Simulation summary

Formula, Space group, System, measured, Method, Remark, Result
orthorhombic Sb2Se3, Pnma, -1.5% biaxial strain in the (100) plane, unstrained Sb2Se3 (Pnma): volume 27.09 Å³/atom (diffraction), r2SCAN+D3(BJ), -, atomic volume 27 Å³/atom
HfTiSi4, Amm2, -, -, PBE, doubtful: it includes the strain energy of another functional's geometry, ΔE_f -0.6 eV per atom
In₂Ga₂SSe₃, "P3m1, no. 156", under biaxial strain of +2% in the (0001) plane, -, MACE-MPA-0+D3(BJ) (machine-learned potential), -, E_strained − E_unstrained 6.518 meV per atom; average in-plane stress (σ_xx + σ_yy)/2 (tensile > 0) 1.878 GPa
Ba₂AsNbO₆, "P4/mmm, no. 123", -, -, BLYP, -, "near-Fermi-level density of states (DOS, window half-width ≈ 0.2 eV) 0.061 states/eV per atom"
Nb₂WMoSi₈, "Cmm2, no. 35", -, -, r2SCAN, -, theoretical band-gap energy 0.0 eV
CsNbO₃ (cesium niobate), "Amm2, no. 38", -, -, PBE, -, ΔE_f -2.4 eV per atom
Ba2OI2, Cmmm, -2% uniaxial strain along [010], -, PBE, -, "E_strained − E_unstrained 1.127 meV per atom; uniaxial stress (+ tensile, − compressive) -0.471 GPa"
Hf₂ZrTaO₈, "Amm2, no. 38", "ε = -4.5% along [010], all other strain components zero", -, PBEsol, "doubtful: the average over energy may be far from the value at the Fermi level itself, and can even change the other way", "near-Fermi-level density of states (DOS, window half-width ≈ 0.4 eV) 0.332 states/eV per atom"
HfVN₂, "P3̄m1, no. 164", -, -, PET-OMat-S (machine-learned potential), -, bulk modulus 233 GPa
SiSn, P3m1, -, -, PBEsol, -, atomic volume 27 Å³/atom
ZrNb₂N₃, "Immm, no. 71", under biaxial strain of +1.2% in the (100) plane, -, PBE, -, lattice parameter a 3.119 Å; b lattice parameter 4.524 Å; unit-cell edge length c 9.718 Å; density ρ 7.729 g/cm³; mean nearest-neighbour (NN) spacing 2.218 Å; minimum distance from N to its nearest neighbors 2.205 Å
K2ReI6, Fm-3m, -, -, PBE, not the ground state, bulk modulus 9 GPa
anatase TiO2, I41/amd, +1% biaxial strain in the (110) plane, "unstrained TiO2 (anatase, I41/amd): smallest direct gap 3.98 eV (experiment quoted from earlier work)", GW (G0W0@PBE), -, theoretical min. direct gap 3.915 eV
CuAgCl₂, "P4̄m2, no. 115", -, -, PBEsol, -, atomic volume 22 Å³/atom
Ni, Fm-3m, -, "density 8.9 g/cm³ (fcc, 298 K), a = 3.52 Å (cubic, 300 K)", PBEsol, -, density ρ 9.358 g/cm³; mean nearest-neighbour (NN) spacing 2.451 Å; lattice parameter a 3.467 Å; average of the 12 shortest interatomic distances from the Ni site 2.451 Å
Cs₂PdC₂, "P3̄m1, no. 164", -, volume 29.02 Å³/atom (diffraction), PBEsol, -, atomic volume 28 Å³/atom
Gd2AuAs4, P-4m2, -, -, PBEsol, -, ΔE_f -0.9 eV per atom
Nb₇Ni₆, "R3̄m, no. 166", +3% biaxial (0001) strain at constant perpendicular cell length, -, PBE, -, "near-Fermi-level density of states (DOS, window half-width ≈ 0.4 eV) 1.161 states/eV per atom; E_strained − E_unstrained 34.31 meV per atom; average in-plane stress (σ_xx + σ_yy)/2 (tensile > 0) 11.92 GPa"
Nb3Ge, Pm-3m, -, -, r2SCAN, -, ΔE_f -0.2 eV per atom
Al₃As₂Sb, "P3m1, no. 156", -, -, r2SCAN+rVV10, -, atomic volume 25 Å³/atom
Cd2ZnS3, C2, +1% biaxial strain in the (001) plane, -, Stillinger-Weber (force field), -, atomic volume 23 Å³/atom
CSi₉, "Imm2, no. 44", -, -, PET-OMat-S (machine-learned potential), without LO-TO splitting, maximum zone-center phonon frequency (no LO-TO splitting) 714 cm-1
Cu₂SnGeO₆, "R3, no. 146", -, -, SevenNet-l3i5 (machine-learned potential), -, ΔE_f -1.1 eV per atom
WMo₂, "P3̄m1, no. 164", -, -, PET-OMat-S (machine-learned potential), without LO-TO splitting, maximum zone-center phonon frequency (no LO-TO splitting) 233 cm-1